Simulation summary

Compound; Symmetry; Case; Functional; Remark; Result; measured
Au3Bi3In2Sn; P3m1; -; PBE; -; density of states within about 0.2 eV of the Fermi level 0.430 states/eV per atom; -
GeSSe; C2; -; LDA; -; volume 23.6 Å³/atom; -
layered alpha-AlLiO2; -; biaxially strained by +2.4% in the (0001) plane; PBE; -; static permittivity 15.1; -
BaI2; Pnma; -; GLLB-SC; -; calculated smallest direct gap 5.548 eV; -
Ta2Fe3Ga; P63/mmc; -; WC; -; "density of states within about 0.4 eV of the Fermi level 0.855 states/eV per atom; spin polarisation near the Fermi level 12.97 %; largest spin moment on one atom 1.574 μB"; -
zinc-blende Si0.5Ge0.5; -; -; PET-OMAD-S (machine-learned potential); -; energy relative to the Cm structure -3.56 meV/atom; -
PbSiCTe; R3m; -; revTPSS; doubtful: the gap is so narrow that the bands may be inverted; hole mass (harmonic mean over directions) 0.333 m_e; -
ZrSSe; Cm; -; PBEsol; -; energy of formation -1.45 eV/atom; -
hexagonal diamond Si; -; biaxially strained by -0.5% in the (10-10) plane; PET-OMAD-S (machine-learned potential); without LO-TO splitting; top optical phonon 503 cm-1; unstrained Si (4-layer polytype, P63/mmc): highest zone-centre phonon 516 cm⁻¹ (powder, Raman at room temperature)
ordered Hf0.25Ti0.75O2; Pmmm; ε_[010] = +1.6%, uniaxial; PBEsol; -; calculated smallest direct gap 1.856 eV; -
WNb2Ti3N6; Cmmm; -; PET-OMat-S (machine-learned potential); -; "shear modulus (Hill average) 99.51 GPa; Young's modulus (Hill average) 266.4 GPa"; -
Ta2Ni; Fm-3m; ε_[001] = -0.8%, uniaxial; PBEsol; -; volume 17.0 Å³/atom; unstrained Ta2Ni (I4/mcm): volume 15.69 Å³/atom (diffraction)